formula & space group & system & functional & remark & calculated band-gap energy [eV] & experiment \\
\hline
CsLaAu4O8 & I-4 & - & PBEsol+D3(BJ) & - & 1.29 & - \\
Si$_5$Ge$_3$ & P$\bar{4}$3m, #215 & -2.25% axial strain along [110] at fixed cross-section & GFN1-xTB (tight binding) & doubtful: the gap is so narrow that the bands may be crossed or inverted & 0.10 & - \\
argutite (GeO$_2$) & - & (001) biaxial strain, ε = -2% & revPBE+D3 & - & 0.98 & unstrained GeO2 (rutile, P42/mnm): band gap = 4.68 eV \\
K3TaO8 & I-42m & -1.5% biaxial strain in the (001) plane & HSE06@PBE & - & 5.61 & - \\
GaN & - & - & B3LYP & - & 3.63 & band gap = 3.4 eV (wurtzite, optical) \\
Pb2ZrRuO6 & P4/mmm & - & r²SCAN & - & 0.00 & - \\
TlRbTe$_2$ & P6$_3$/mmc, #194 & constrained to the RbBiTe$_2$ lattice & GGA-PBE & - & 0.00 & - \\
CuLiB$_2$C$_2$ & Imm2, #44 & +1.6% strain applied along the [001] axis & GGA-PBEsol & - & 0.00 & - \\
La2Pd3IrSi4 & P4mm & - & WC & - & 0.00 & - \\
KLiPb2Cl6 & P4/mmm & - & GGA-PBE & - & 2.15 & - \\
ZnMgGe$_2$O$_6$ & R3, #146 & - & HSE06@PBE & - & 4.87 & - \\
Na2PtO3 & Fddd & - & WC & - & 1.39 & - \\
Sb$_2$S$_3$ & R$\bar{3}$m, #166 & - & optB88-vdW & - & 0.22 & Sb2S3 (stibnite, Pnma): band gap = 1.72 eV \\
GeSi$_2$O$_6$ & C222, #21 & under 6 GPa pressure & PBE0@PBE & - & 7.55 & - \\
novgorodovaite (CaCH$_2$O$_3$Cl) & - & (001) biaxial strain, ε = -2% & HSE06@PBE & - & 5.14 & - \\
ZrTiO4 & I-4m2 & - & HSE & - & 3.75 & ZrTiO4 (alloy, Pbcn): band gap = 3.65 eV (diffuse reflectance at room temperature) \\